DFT results

With DFT-PBEsol, we obtain for the Ti-W-Al compound Ti<sub>2</sub>WAl<sub>5</sub> (space group P4/mmm) (remark: doubtful) an electron-phonon coupling parameter of 0.424. As measured, AlN (P63mc) at ambient pressure has a shear modulus of 131 GPa (ceramic, average over several tests, plate impact tests), a Young's modulus of 345 GPa (bulk value) and a C12 of 149 GPa. As measured, AlN (wurtzite, P63mc) at ambient pressure has a C11 of 410 GPa (300 K). With DFT-PBEsol, we obtain for wurtzite AlN (space group P6<sub>3</sub>mc) (under an applied pressure of 4.5 GPa) a directionally averaged hole effective mass (harmonic mean) of 0.662 m0, a Hill-averaged shear modulus G<sub>H</sub> of 119.5 GPa, an E<sub>Hill</sub> of 303.5 GPa, a C11 of 398.4 GPa and a C12 of 155.9 GPa. With PBE+D3(BJ), we obtain for gray antimony (Sb) (+0.5% [1-100] uniaxial strain) an energy relative to the unstrained structure of 0.123 meV per atom and a stress along the uniaxial loading direction (positive for tension) of 0.273 GPa. Calculations on the vanadium zirconium titanium nitride VZrTiN<sub>3</sub> (space group I4mm) with DFT-PBEsol yield a crystal density of 6.399 g/cm^3, a ⟨d<sub>NN</sub>⟩ of 2.053 Å, a cell parameter a of 3.050 Å, a c-axis length of 12.94 Å and a mean bond length between the V site and its 6 nearest neighbours of 2.154 Å. In experiments on Pb (Fm-3m) at ambient pressure, the volume is 30.32 Å³/atom (diffraction). With PET-OMAD-S (machine-learned potential), we obtain for Pb (space group Fm-3m) (under an applied pressure of 4 GPa) a cell volume per atom of 27.7 Å³ per atom. Calculations on zinc-blende GaAs (space group F-43m) (-1.2% [110] uniaxial strain) with PET-OMat-S (machine-learned potential) yield an energy relative to the unstrained structure of 1.128 meV per atom and a stress along the uniaxial loading direction (positive for tension) of -1.252 GPa. With DFT-PBEsol, we obtain for rock-salt HfC (under biaxial strain of +1% in the (110) plane, other dimensions fixed) a calculated E<sub>g</sub> of 0.00 eV. Experimentally, LiI (Fm-3m) has a band gap of 5.9 eV. With HSE06@PBE, we obtain for rock-salt LiI a calculated E<sub>g</sub> of 5.25 eV.